GW (G0W0 from LDA) predicts that tetragonal HfO2 ((110) biaxial strain, ε_∥ = +3%, ε_⊥ = 0) has a calculated energy band gap of 6.43 eV. Experiment gives unstrained HfO2 (amorphous) a band gap of 5.7 eV (electron energy loss spectroscopy).
DFT (r2SCAN) predicts that Bi1 K2 Sb1 Te4 (P-1) (cell parameters taken from Tl2BiSbTe4) has a calculated energy band gap of 1.04 eV.
DFT (r2SCAN) predicts that Cr2 Cu1 S4 Sc1 (P4/mmm) (under 2.5 GPa) has a calculated energy band gap of 0.00 eV.
r2SCAN0 gives As2 Ca1 Ga1 Li1 (P3m1) a calculated energy band gap of 1.14 eV.
DFT (PBEsol) predicts that Be1 Hg1 S2 (P6_3mc) has a calculated energy band gap of 0.76 eV.
HSE06@PBE predicts that a two-dimensional structure of S2 Sn1 (+0.75% in-plane biaxial strain) has a calculated energy band gap of 2.36 eV.
GW (G0W0 from PBE) gives C40 CrSi2 (P6_222) a calculated energy band gap of 0.43 eV. In experiments on it, the band gap is 0.35 eV.
DFT (r2SCAN) gives Hf1 O6 Pb2 Zr1 (Fm-3m) (cell parameters taken from Pb2HfTiO6) a calculated energy band gap of 2.93 eV.
hybrid DFT (HSE06) predicts that a two-dimensional structure of Se1 Te1 W1 has a calculated energy band gap of 1.96 eV.
PBE0 gives LaYO3 (P3m1) (-2.25% uniaxial strain along [1-100]) (remark: doubtful: the k-points may have missed a band edge, or a crossing of bands) a calculated energy band gap of 6.32 eV.
DFT (PBEsol) gives Au2 In2 S3 Se1 (C2) a calculated energy band gap of 0.94 eV.
DFT (PBEsol) gives Hf1 N4 Si2 (R3m) ((11-20) biaxial strain, ε_∥ = -3%, ε_⊥ = 0) a calculated energy band gap of 2.09 eV.
DFT (LDA) predicts that TaWCo6 (P-6m2) (-2% uniaxial strain along [0001]) has a calculated energy band gap of 0.00 eV.
GLLB-SC predicts that Ge1 N8 Si5 (I-4) (biaxial ε_∥ = +1%, (001) plane) has a calculated energy band gap of 5.73 eV.
DFT (PBE) gives a two-dimensional structure of Hf1 Mo2 Se5 Te1 a calculated energy band gap of 0.00 eV.
PBE0 predicts that Se2 Si1 (Ibam) (cell parameters taken from SiS2) has a calculated energy band gap of 2.50 eV. Measurements on unstrained Se2 Si1 (phase not stated) find a band gap of 2.4 eV.